Task: estimate the optB86b-vdW result for Ga3NO3 (space group R-3m, rhombohedral) (on the lattice of Al3NO3).
Answer: calculated minimum direct band gap 2.751 eV

Task: estimate the B3LYP result for BN (space group Fmm2, orthorhombic) (+6.75% shear strain between [001] and [100]).
Answer: calculated minimum direct band gap 6.293 eV
Experimentally, BN (hexagonal layered, P63/mmc) has a smallest direct gap of 6.36 eV (film, 300 K, photocurrent excitation spectroscopy).

Q: What does HSEsol give for galena (PbS) (space group Fm-3m) (+1.5% uniaxial strain along [110])?
A: The calculated minimum direct band gap is 0.706 eV.
In experiments on unstrained PbS (rocksalt, Fm-3m), the smallest direct gap is 0.41 eV (300 K).

Task: estimate the DSH result for Li2RbCsI4 (space group Imm2, orthorhombic) (-1% biaxial strain in the (100) plane).
Answer: calculated minimum direct band gap 6.236 eV

Task: estimate the PBE0 result for Ti2BiKO6 (space group P4mm, tetragonal) (remark: doubtful: it relaxed to a cell whose proportions differ from the given one's by over 8%).
Answer: calculated minimum direct band gap 5.051 eV
Measurements on K0.5Bi0.5TiO3 (alloy, P4mm) find an optical gap of 3.01 eV (ceramic, direct, UV-visible).

Task: estimate the DD-RSH-CAM+SOC result for SnCd2GeP4 (space group I-4, tetragonal) (+3.6% biaxial strain in the (100) plane, other dimensions held).
Answer: calculated minimum direct band gap 0.868 eV

Q: What does B1WC give for Mg2CdZnS4 (space group P3m1)?
A: The calculated minimum direct band gap is 2.987 eV.

Task: estimate the HSE06@PBE result for Mg2CaSb2 (space group P-3m1, trigonal) (+1% biaxial strain in the (0001) plane).
Answer: calculated minimum direct band gap 1.770 eV

Task: estimate the r2SCANh result for B2Se3 (space group Cmc21).
Answer: calculated minimum direct band gap 2.715 eV

Q: What does DD-r2SCANH give for MoMgSrBaO6 (space group F-43m, cubic) (at 5 GPa)?
A: The calculated minimum direct band gap is 4.314 eV.

Task: estimate the evGW@r2SCAN result for LiNaCs2Se2 (space group P-4m2, tetragonal).
Answer: calculated minimum direct band gap 4.712 eV

Task: estimate the evGW0@r2SCAN result for AgNa2P (space group Cmcm, orthorhombic).
Answer: calculated minimum direct band gap 1.203 eV

Task: estimate the DD-PBE0 result for LiC2Se2 (space group C2/m, monoclinic).
Answer: calculated minimum direct band gap 1.768 eV

Q: What does WC give for Rb2AgF3 (space group Immm)?
A: The calculated minimum direct band gap is 2.057 eV.

Q: What does GW (G0W0 from r2SCAN) give for Ba6S5Te (space group C2/m, monoclinic)?
A: The calculated minimum direct band gap is 3.495 eV.

Task: estimate the vdW-DF-cx result for InC3O6H3 (space group R3m, rhombohedral).
Answer: calculated minimum direct band gap 2.922 eV

Q: What does B3LYP+SOC give for stannite CdCu2SiTe4 (+0.5% biaxial strain in the (001) plane)?
A: The calculated minimum direct band gap is 1.122 eV, the E_strain is 0.264 meV per atom and the average in-plane normal stress (+ tensile, − compressive) is 0.289 GPa.

Task: estimate the DD-r2SCANH result for Mg2Ca2Sr2AsP3 (space group Cm, monoclinic) (+1.5% shear strain between [001] and [010]).
Answer: calculated minimum direct band gap 2.397 eV

Q: What does HISS give for Rb3NaH4Po4 (space group Imm2) (remark: doubtful)?
A: The calculated minimum direct band gap is 0.944 eV.

Q: What does mTASK give for LiO (space group P42/mnm, tetragonal)?
A: The calculated minimum direct band gap is 5.982 eV.
Experimentally, LiO (P63/mmc) has an optical gap of 3.0 eV (powder, 295 K, UV/Vis diffuse reflectance).

Q: What does GW (G0W0 from r2SCAN) give for Cd2ZnMgTe4 (space group Cm, monoclinic)?
A: The calculated minimum direct band gap is 2.242 eV.

Q: What does HSE06 give for CdBaO2 (space group P3121, trigonal)?
A: The calculated minimum direct band gap is 3.021 eV, the G_H is 21.15 GPa, the modulus of elasticity (Hill average) is 58.06 GPa, the C11 is 112.0 GPa, the C12 is 72.12 GPa and the C13 is 55.09 GPa.

Task: estimate the PBEsol result for CdMg3O4 (space group Pmm2, orthorhombic) (on the lattice of Mg3ZnO4).
Answer: calculated minimum direct band gap 2.401 eV

Q: What does B1WC give for SrTeO4 (space group R-3m)?
A: The calculated minimum direct band gap is 2.541 eV.